Calculated properties

We ran r²SCAN+D3(BJ) on Al4Ga2P3Sb3 (Pm) and found that its bulk modulus is 70 GPa.
We ran DFT (PBE) on a neutral Br interstitial (Br_i) in Br2F8KNa (I422) (24-atom supercell, referenced to the pure elements) and found that its formation energy is 1.39 eV.
We ran DFT (PBE) on the (100) surface of GaAl2Sb2As (Imm2) (10.7 Å film) and found that its theoretical band gap is 0.70 eV.
When a two-dimensional crystal of indium monosulfide (InS) (P63/mmc) (3-layer stack) is calculated with HSE06@PBE, the theoretical band gap is 1.85 eV. Experiment gives bulk InS (Pnnm) a band gap of 1.9 eV (single crystal, 300 K, optical measurements).
When the (11-20) surface of MgZn2S2Se (P3m1) (4.0 Å film) is calculated with DFT (PBE), the mean distance to the nearest neighbour is 2.329 Å, the distance between the film's outermost nuclei is 2.790 Å and the shortest distance between two atoms is 2.242 Å.
We ran DFT (PBEsol) on the HfSe(11-20) surface (P-6m2) (d_slab = 5.2 Å) and found that its work function is 3.70 eV.
We ran PBE0@PBE on a neutral vacancy on the H sublattice (V_H) (site 2 of 2) in H2LiN (C2) (supercell size: 32 atoms) (remark: doubtful) and found that its theoretical widest gap near the Fermi level is 3.441 eV.
When Cd3SSe2 (Imm2) is calculated with DFT (PBE), the formation energy is -0.62 eV/atom.
We ran DFT (PBEsol) on the Fe3Ni(010) surface (Cmmm) (d_slab = 3.9 Å) and found that its surface energy is 2.60 J/m2.
When PtIn2 (Fm-3m) is calculated with revPBE, the density of states within about 0.2 eV of the Fermi level is 0.395 states/eV per atom and the mean Fermi velocity is 11.04 10⁵ m/s.
When Mo substituting for Nb in Ba3SrNb2O9 (P-3m1) (1 in 4) is calculated with PBE0, the theoretical widest gap near the Fermi level is 2.012 eV, the theoretical gap between filled and empty levels is 1.890 eV, the net spin moment of the cell is 1 μB and the largest spin moment on one atom is 0.786 μB.
When a (100) slab of ordered Hg0.5Zn0.5F2 (approximately 10 Å in thickness, {110}-oriented in the parent tetragonal frame, chlorine in place of the outermost fluorine) is calculated with DFT (LDA), the electron affinity is 6.62 eV.